Computed values

With GGA-PBEsol, we obtain for spinel magnesium indium sulfide a volume of 22.2 A^3/atom. Measurements on it find a volume of 21.80 Å³/atom (diffraction).
With HSE06@PBE, we obtain for GaLuO<sub>3</sub> (Imm2, No. 44) a calculated direct band gap of 5.089 eV.
Calculations on Ga2B2N3As (Pmm2) (at 1 GPa) with rVV10 yield a reciprocal of the direction-averaged inverse hole effective mass of 1.358 m_0.
Calculations on cadmium sulphate (I-4, No. 82) with GGA-PBEsol (remark: doubtful) yield a c lattice constant of 7.619 Å.
With PET-OMat-S (machine-learned potential), we obtain for Al2NP (P-3m1) a C11 of 171.7 GPa, a C12 of 97.48 GPa, a C13 of 80.74 GPa, a C33 of 315.2 GPa and a C44 of 29.90 GPa.
With PBE+U, we obtain for Tl<sub>2</sub>NiFeF<sub>7</sub> (Imma, No. 74) a formation enthalpy of -2.37 eV atom⁻¹.
With GGA-PBEsol, we obtain for potassium fluoride (Fm-3m, No. 225) a calculated direct band gap of 6.170 eV. In the lab, KF (Fm-3m) shows a band gap of 10.7 eV (rocksalt).
Calculations on HfZrTi2O8 (Cm) with GLLB-SC (remark: doubtful) yield a reciprocal of the direction-averaged inverse hole effective mass of 6.069 m_0.
With GGA-PBEsol, we obtain for In3GaAs3Sb (Pm) a volume of 28.3 A^3/atom.
With revPBE+D3(BJ), we obtain for CsNaO8I2 (R-3m) a formation enthalpy of -0.37 eV atom⁻¹.
Calculations on wurtzite cadmium sulphide (P6<sub>3</sub>mc, No. 186) (ε_[11-20] = -2%, uniaxial) with GGA-PBEsol (remark: doubtful) yield an ε<sub>∞</sub> (isotropic average) of 6.294 and a directionally averaged long-wavelength refractive index of 2.509. In experiments on unstrained CdS (P63mc), the electronic permittivity is 5.25 (average over crystal directions) and the refractive index is 2.34 (at 1064 nm).
Calculations on diiridium phosphide (Fm-3m, No. 225) with r2SCAN meta-GGA yield a volume of 14.3 A^3/atom. Measurements on Ir2P (Fm-3m) find a volume of 14.19 Å³/atom (diffraction).
With GGA-PBEsol, we obtain for purple gold (AuAl<sub>2</sub>) (under 6 GPa pressure) a volume of 17.2 A^3/atom. As measured, AuAl2 (Fm-3m) at ambient pressure has a volume of 18.00 Å³/atom (diffraction).
Calculations on ordered Sn<sub>0.25</sub>Ge<sub>0.5</sub>Si<sub>0.25</sub> (Cm, No. 8) (Cm chemical order, 50% hetero-pairs) with GFN1-xTB (tight binding) yield a volume of 25.5 A^3/atom.
With PET-OMAD-S (machine-learned potential), we obtain for CaZrNP (R3m, No. 160) (remark: without LO-TO splitting) a highest optical phonon frequency at Γ of 445 cm-1.
With GGA-PBEsol, we obtain for iron (Fm-3m, No. 225) a bulk modulus of 314 GPa. In the lab, Fe (alpha (bcc), Im-3m) shows a bulk modulus of 164 GPa (powder, 298 K, X-ray diffraction in diamond anvil cell).
Calculations on GeSi2O6 (C2/c) (on the lattice of SnSi2O6) with GLLB-SC yield a m<sub>e</sub>* of 0.60 m_0.
With WC, we obtain for YLuO<sub>3</sub> (P3m1, No. 156) a calculated VBM–CBM gap of 4.18 eV.
With GGA-PBEsol, we obtain for a nanosheet of MoW<sub>3</sub>S<sub>2</sub>Se<sub>6</sub> (under an in-plane biaxial strain of +1%) (remark: doubtful) an ionization energy of 5.51 eV.
Calculations on YSc<sub>2</sub>AlN<sub>4</sub> (I4/mmm, No. 139) with mBJ yield a m<sub>e</sub>* of 0.39 m_0.
With r2SCAN meta-GGA, we obtain for WRh (P4/mmm, No. 123) (remark: without LO-TO splitting) a highest optical phonon frequency at Γ of 181 cm-1.
Calculations on InAlO<sub>3</sub> (Cc, No. 9) (ε = +3% along [010], all other strain components zero) with PBE+D3 yield a calculated VBM–CBM gap of 2.03 eV.
With GGA-PBE, we obtain for Mn<sub>2</sub>NiO<sub>3</sub> (P-3m1, No. 164) (ε_[0001] = -0.8%, uniaxial) a largest on-site spin moment of 4.017 μB.
Calculations on Cu<sub>2</sub>AlGaO<sub>4</sub> (P-31m, No. 162) with PBE+D4 (remark: doubtful: it includes the strain energy of another functional's geometry) yield a ΔE relative to the P-3m1 configuration of -4.520 meV per atom.
With GGA-PBEsol, we obtain for Mg<sub>2</sub>CdZn<sub>3</sub>O<sub>6</sub> (P3m1, No. 156) ((11-20) in-plane biaxial strain of +2.4%) a volume of 10.4 A^3/atom.
Calculations on BaClI (F-43m) with MACE-MPA-0 (machine-learned potential) yield a formation enthalpy of -2.25 eV atom⁻¹.
With PET-MAD-S 1.6 (machine-learned potential), we obtain for B3AlN3As (P3m1) a frequency of the lowest Γ-point optical mode (negative values denote imaginary frequencies) of -54.93 cm-1.
With SCAN, we obtain for trilithium arsenate (Pmn2<sub>1</sub>, No. 31) a m<sub>e</sub>* of 0.60 m_0.
Calculations on YSc2N3 (I4/mmm) with PET-OMat-S (machine-learned potential) yield a C44 of 138.9 GPa, a ν<sub>H</sub> of 0.194, a speed of sound (longitudinal, polycrystalline) of 8.533 km/s, a S-wave velocity of the polycrystalline material of 5.260 km/s and an elastic Debye temperature θ<sub>D</sub> of 740.6 K.
With GW (G0W0 from PBE), we obtain for YInN<sub>2</sub> (P3m1, No. 156) (same cell size and shape as ScInN<sub>2</sub>) a calculated VBM–CBM gap of 1.55 eV.
With GGA-PBEsol, we obtain for ordered Cd<sub>0.5</sub>Zn<sub>0.5</sub>S (P-6m2, No. 187) (input structure in space group P-6m2) a lattice constant a of 4.199 Å, a c lattice constant of 5.639 Å, a density of 4.665 g cm⁻³, a mean nearest-neighbour (NN) spacing of 2.424 Å and a shortest interatomic distance involving Cd of 2.424 Å.
Calculations on sulphur (P3<sub>1</sub>21, No. 152) with PBEsol+D3 yield a calculated direct band gap of 1.565 eV.